compound & space group & case & functional & remark & result & experiment \\
\hline
Na$_{6}$OTe$_{2}$ & P$\bar{3}$m1 & - & PBEsol & doubtful: two programs disagree under PBEsol & lowest optical phonon frequency at Γ (imaginary shown as negative) 40.10 cm⁻¹ & - \\
Ta$_{2}$PtTi$_{3}$ & R$\bar{3}$m & - & HSE06 & - & lowest optical phonon frequency at Γ (imaginary shown as negative) 57.74 cm⁻¹ & - \\
LiLaS$_{2}$ & R$\bar{3}$m & - & HSE06 & - & calculated band gap 3.0 eV & - \\
Rb$_{3}$WO$_{3}$F$_{3}$ & R3 & +4.5% shear deformation between [1$\bar{1}$00] and [11$\bar{2}$0] & r2SCAN & - & strain energy per atom 1.386 meV/atom; shearing stress (τ) 0.525 GPa & - \\
Mg2La2Ag3AuGa2 & C2 & - & r2SCAN+SOC & - & volume 22 Å3/atom & - \\
TeSe$_{3}$O$_{12}$ & P2 & - & MACE-MPA-0 (machine-learned potential) & - & VRH shear modulus G 39.72 GPa; modulus of elasticity (Hill average) 101.2 GPa; highest zone-center phonon frequency of the computed cell 656.9 cm⁻¹; TeO$_{3}$–SeO$_{3}$ mixing energy (Pnna endmembers as reference) 10.82 meV/atom; Poisson's ratio from the Hill-averaged bulk and shear moduli 0.273; polycrystalline P-wave velocity 5.168 km s⁻¹ & - \\
TaRu & P4/nmm & - & SOGGA11 & - & density of electronic states g(E) within roughly 0.2 eV on either side of the Fermi level 0.874 states/eV per atom; average v$_{F}$ 3.251 10⁵ m/s & - \\
alpha-PbO2-type SnO$_{2}$ & - & +3.6% shear deformation between [010] and [100] & r2SCAN & without LO-TO splitting & highest Γ-point phonon frequency 748 cm⁻¹ & unstrained SnO2 (rutile, P42/mnm): highest zone-centre phonon = 779.2 cm⁻¹ (powder, Raman) \\
In$_{2}$Al$_{2}$N$_{3}$P & Cm & +1.5% [001] uniaxial strain, lateral dimensions fixed & PBEsol & without LO-TO splitting & highest Γ-point phonon frequency 661 cm⁻¹ & - \\
Sr4ZnIn & P4/mmm & - & r2SCAN & - & density of electronic states g(E) within roughly 0.2 eV on either side of the Fermi level 0.766 states/eV per atom & - \\
K2HfNbO6 & Fm-3m & - & PBEsol & - & Poisson's ratio from the Hill-averaged bulk and shear moduli 0.259; polycrystalline P-wave velocity 7.305 km s⁻¹; transverse acoustic velocity v$_{T}$ in polycrystalline form 4.166 km s⁻¹; θ$_{D}$ from the mean sound velocity 580.2 K & - \\
Rb$_{3}$AuC$_{4}$N$_{4}$ & R3c & - & HSE06 & - & formation energy per atom -0.2 eV atom⁻¹ & - \\
GeSi$_{2}$ & I4$_{1}$/amd & (001) biaxial strain, ε = +1.6% & r2SCAN & - & cell parameter a 3.959 Å; lattice parameter c 16.32 Å; mass per unit volume 3.345 g/cm³; average nearest-neighbor distance 2.389 Å; smallest first-neighbour distance of silicon 2.377 Å; longest Si bond length in the first coordination shell 2.414 Å & - \\
tetragonal FeSi$_{2}$ & - & - & WC & - & density of electronic states g(E) within roughly 0.4 eV on either side of the Fermi level 0.411 states/eV per atom & - \\
ZrCuSn & P6$_{3}$mc & - & PBEsol & - & density of electronic states g(E) within roughly 0.2 eV on either side of the Fermi level 0.384 states/eV per atom & - \\
Be$_{2}$CdHgS$_{4}$ & I$\bar{4}$ & - & r2SCAN & - & mass per unit volume 4.985 g/cm³; average nearest-neighbor distance 2.230 Å; cell parameter a 5.476 Å; lattice parameter c 10.20 Å; average nearest-neighbor distance at the 2-coordinate S site 2.125 Å & - \\